DFT results

As<sub>2</sub>OS<sub>2</sub> [C2/m] / r²SCAN+D3(BJ) / volume 18.9 Å³ per atom
AlBPSb [P3m1] / PBEsol+D3 / volume 19.3 Å³ per atom
RbCdIrCl<sub>6</sub> [P312] / PBEsol / volume 29.3 Å³ per atom
Na<sub>4</sub>Ag<sub>2</sub>SbBi [Amm2] / BEEF-vdW / volume 27.9 Å³ per atom
EuCd<sub>2</sub>Sb<sub>2</sub> [P-3m1] / r²SCAN / volume 29.9 Å³ per atom
TaRhNiCu [I-4m2] / SevenNet-l3i5 (machine-learned potential) / volume 13.8 Å³ per atom
AlGa<sub>3</sub>O<sub>4</sub> [C2] / MACE-MPA-0 (machine-learned potential) / volume 13.4 Å³ per atom
Ni<sub>2</sub>InSn<sub>3</sub> [P4<sub>2</sub>/mcm] / PBEsol / volume 19.5 Å³ per atom
Sc<sub>3</sub>AsSe<sub>2</sub> [C2/m] / PBEsol / volume 19.7 Å³ per atom
Cd<sub>5</sub>S<sub>3</sub>SeTe [Imm2] / MACE-MPA-0+D3(BJ) (machine-learned potential) / volume 27.7 Å³ per atom
Zr2Si [P-62m] / LDA / volume 18.8 Å³ per atom; vs experiment: Zr2Si (I4/mcm): volume 19.29 Å³/atom (diffraction)
TaRh<sub>2</sub>Al [P4/mmm] / r²SCAN / volume 14.4 Å³ per atom
ScMnS<sub>2</sub> [P4/mmm] / MS-PBEl / volume 17.7 Å³ per atom
HfZrVS6 [P312] / r²SCAN+D3(BJ) / volume 20.7 Å³ per atom
LiAlSi2O6 [C2/c] / HSE06 / volume 9.8 Å³ per atom; vs experiment: volume 9.74 Å³/atom (diffraction)
MgCdHf<sub>2</sub>Pt<sub>3</sub> [Pm] / PET-MAD-S 1.6 (machine-learned potential) / volume 18.8 Å³ per atom
Co2Pt3Ni4 [C2/m] / r²SCAN / volume 12.4 Å³ per atom
Pd<sub>8</sub>AgTe<sub>2</sub> [C2/m] / r²SCAN / volume 16.9 Å³ per atom
La<sub>4</sub>PtNi<sub>2</sub>Pd [Pmm2] / HISS / volume 24.6 Å³ per atom
Ba<sub>3</sub>MoO<sub>6</sub> [C2/m] / HSE06 / volume 16.7 Å³ per atom
Au<sub>3</sub>Bi<sub>3</sub>In<sub>2</sub> [Pmmm] / HSE06 / volume 24.4 Å³ per atom
Pd<sub>2</sub>Cd<sub>3</sub>In<sub>3</sub> [Amm2] / N12 (remark: doubtful: it relaxed to a cell whose proportions differ from the given one's by over 8%) / volume 20.1 Å³ per atom
Ba<sub>2</sub>LaO<sub>3</sub> [C2/m] / PBEsol / volume 18.9 Å³ per atom
η-AuSn<sub>4</sub> [Ccce] / r²SCAN / volume 25.5 Å³ per atom; vs experiment: AuSn4 (Aea2): volume 24.84 Å³/atom (diffraction)